Q: What does DD-r2SCANH with spin-orbit coupling give for La$_{4}$SbO$_{4}$I (space group P$\bar{1}$)?
A: The theoretical VBM–CBM gap is 2.4 eV.

Task: estimate the r2SCAN result for BaSrY$_{2}$S$_{5}$ (space group Cmcm).
Answer: E$_{form}$ -2.4 eV/atom

Task: estimate the r2SCAN result for ZnAl2Se4 (space group I4122).
Answer: V/N 27 Å^3/atom
In the lab, ZnAl2Se4 (I-4) shows a volume of 23.58 Å³/atom (diffraction).

Q: What does r2SCAN give for monoclinic Pb2TiReO6 (space group #12)?
A: The modulus of rigidity (G) is 64 GPa and the Young's modulus is 174 GPa.

Task: estimate the r2SCAN result for GdSc$_{3}$O$_{6}$ (space group Pnma).
Answer: V/N 12 Å^3/atom

Task: estimate the HSE06 result for AuSb$_{2}$Xe$_{2}$F$_{12}$ (space group P$\bar{1}$).
Answer: theoretical smallest valence-to-conduction band separation at the same k-point 2.16 eV

Task: estimate the r2SCAN+rVV10 result for NiSi$_{2}$Se$_{5}$F (space group P1).
Answer: E$_{form}$ -0.8 eV/atom

Task: estimate the r2SCAN+U result for RbCuCoO$_{2}$ (space group Pbcn).
Answer: magnetic moment 0.0 μB/atom

Q: What does r2SCAN give for Cu$_{4}$GeO$_{4}$ (space group C2/m)?
A: The E$_{form}$ is -0.9 eV/atom.

Task: estimate the r2SCAN result for Y$_{2}$TiO$_{5}$ (space group P2$_{1}$/c) (without spin polarization).
Answer: E$_{form}$ -3.7 eV/atom

Q: What does r2SCAN give for ordered Ba$_{0.5}$Sr$_{0.5}$NiO$_{2}$ (space group I4/mmm)?
A: The E$_{form}$ is -1.9 eV/atom.

Task: estimate the r2SCAN result for Cs$_{5}$BaMg$_{6}$Mn$_{6}$Bi$_{12}$ (space group Pmm2).
Answer: crystal density 6.15 g/cm3, energy relative to competing phases 23 meV per atom, cohesive energy 2.50 eV/atom and electronic density of states at the Fermi level N(E$_{F}$) 0.26 per eV per atom

Task: estimate the r2SCAN result for the (0001) surface of Co3Se4 (space group P-31m).
Answer: valence band maximum below the vacuum level 4.6 eV

Task: estimate the r2SCAN+rVV10 result for Rb$_{7}$Li$_{5}$Cd$_{3}$Mn$_{2}$Fe$_{2}$S$_{14}$ (space group Cm).
Answer: crystal density 3.54 g/cm3, energy relative to competing phases 27 meV per atom and cohesive energy 3.58 eV/atom

Q: What does r2SCAN give for the WCo$_{3}$(11$\bar{2}$1) surface (space group P$\bar{6}$m2)?
A: The γ$_{surf}$ is 2.2 J m-2.

Q: What does r2SCAN give for LiMgRhH6 (space group F-43m)?
A: The V/N is 8 Å^3/atom.